Calculated properties

Crystal; Symmetry; Method; Result; lab value
Hf2TaGe2; P4/mbm; r²SCAN; bulk modulus 165 GPa; -
perovskite TmCoO3; -; r²SCAN+U; volume 9.9 Å³ per atom; volume = 10.13 Å³/atom (diffraction)
Ir7Pt; R-3m; r²SCAN+rVV10; net moment 0.00 μB per atom; -
Heusler MgNi2Sb; -; r²SCAN; volume 14.3 Å³ per atom; volume = 13.84 Å³/atom (diffraction)